Simulation summary

According to RPBE, rock-salt tin monosulfide (Fm-3m) has a cell volume per atom of 26.0 Å3/atom. In the lab, SnS (Fm-3m) shows a volume of 24.39 Å³/atom (diffraction).